When rhombohedral Sn2Te3 (R-3m) is calculated with Ziman's formula (on r²SCAN's electron-phonon coupling, with PBEsol's spin-orbit correction), the rise of the phonon-limited resistivity with temperature at 300 K in r2SCAN, with any correction for spin-orbit coupling is 0.340 % per K. When eta-OZn3Zr3 (gap: HSE06, wavelength: 193, period: 100, width: 30, height: 150) is calculated with PBEsol, with independent particles, the film's refractive index n at 193 nm is 1.07 and the film's extinction coefficient k at 193 nm is 2.38. We ran r²SCAN+U, for its lowest face on orthorhombic FeO4Pt (Cmmm) and found that its surface energy is 0.59 J/m² and its work function is 6.93 eV. We ran r2SCAN on orthorhombic Ge2Rh4Y (110) (Pnma) and found that its work function is 3.85 eV. We ran r2SCAN on cubic Al2B6Fe21 (111) (Fm-3m) and found that its surface energy is 2.37 J/m². When orthorhombic BiO6Sr2V (Cmc21) is calculated with r²SCAN+U, the calculated least direct gap is 3.38 eV and the calculated band gap with spin-orbit coupling is 3.18 eV. We ran r2SCAN on tetragonal CdZr (P4/nmm) and found that its phonon-limited resistivity at 300 K along the best direction in r2SCAN, with any correction for spin-orbit coupling is 25.30 μΩ cm. When orthorhombic GeLa4Te3 (Cmmm) is calculated with r2SCAN, the net magnetic moment is 0.00 μB per atom. We ran r2SCAN on hexagonal ReRu3 (30-31) (P63/mmc) and found that its surface energy is 3.32 J/m². When orthorhombic CuKTb2Te4 (Cmcm) is calculated with r²SCAN, harmonic, the lowest optical phonon at Γ (negative if imaginary) by r2SCAN is 13 cm⁻¹, the highest phonon at Γ without the LO shift by r2SCAN is 161 cm⁻¹, the lowest phonon among the waves that double the cell (negative if imaginary) by r2SCAN is 13 cm⁻¹, the most imaginary phonon (negative, or 0 if there is none) by r2SCAN is 0 cm⁻¹, the top of the phonon spectrum by r2SCAN is 169 cm⁻¹ and the mean phonon frequency by r2SCAN is 99 cm⁻¹. We ran HSE06 on marcasite-type iron diphosphide and found that its calculated least direct gap is 2.05 eV. We ran r²SCAN with independent particles and HSE06's gap, where absorption reaches 1 per μm on trigonal ordered InTe0.5S0.5 (P3m1) (remark: by direct transitions alone, 0.89 eV above the indirect gap) and found that its photon energy at which absorption reaches 1 per μm is 2.03 eV. When orthorhombic Ni5Sr2Zn5 (120) (Pmmm) (treated as non-magnetic) is calculated with r2SCAN, the surface energy is 1.21 J/m². We ran r2SCAN on tetragonal Ag2CdGeTe4 (116) (I-42m) (remark: perhaps lowered by a distortion) and found that its surface energy is 0.34 J/m². We ran r²SCAN+rVV10 on tetragonal Cd2MgTe4Zn (I-4) and found that its lattice thermal conductivity in its best direction at 300 K by the Boltzmann equation in r2SCAN is 4.82 W/(m K). We ran r2SCAN on hexagonal CHfInNb (10-10) (P63mc) and found that its work function is 3.97 eV. We ran HSE06 on orthorhombic BaCu2Se2 (Pnma) and found that its calculated band gap is 1.73 eV. Measurements on it find a band gap of 1.8 eV (powder, 295 K, diffuse reflectance). When rhombohedral Co3FeNi3 (R3) is calculated with r2SCAN, the largest atomic moment is 3.00 μB, the magnetisation is 1.58 T, the size of the spin polarisation at Fermi level is 66 % and the lead of parallel spins over the best other order is 118 meV per magnetic atom. We ran PBE0 on orthorhombic GeOSr3 (Pnma) and found that its calculated least direct gap is 1.31 eV, its calculated band gap with spin-orbit coupling is 1.26 eV, its density is 4.52 g/cm³ and its energy above competing phases is -13 meV/atom. When LiNbO3-type O3PbZn is calculated with r2SCAN, the net magnetic moment is 0.00 μB per atom. When tetragonal ordered Hg0.75Zn0.25Te (I-42m) is calculated with r²SCAN+rVV10, the volume is 32.9 Å³ per atom. When rhombohedral ordered Cd0.8Zn0.2Te (R3m) is calculated with r2SCAN, the electronic permittivity by r2SCAN is 7.61. We ran PBEsol, with HSE06's band energies on tetragonal BaCu2O2 (I41/amd) and found that its acoustic phonons' share of the electrons' resistance, to the nearest 5% is 0.00 %, its momentum relaxation time of electrons is 13 fs, its electron mobility from full matrix elements, along the best axis is 68 cm²/(V s), its size of the Seebeck coefficient with 10¹⁸ electrons per cm³, by that model is 360 μV/K, its electrons' density-of-states mass on HSE06's bands is 0.42 mₑ and its acoustic phonons' share of the holes' resistance, to the nearest 5% is 5 %. We ran r2SCAN on orthorhombic BaO6W2 (110) (Cmcm) and found that its surface energy is 1.05 J/m².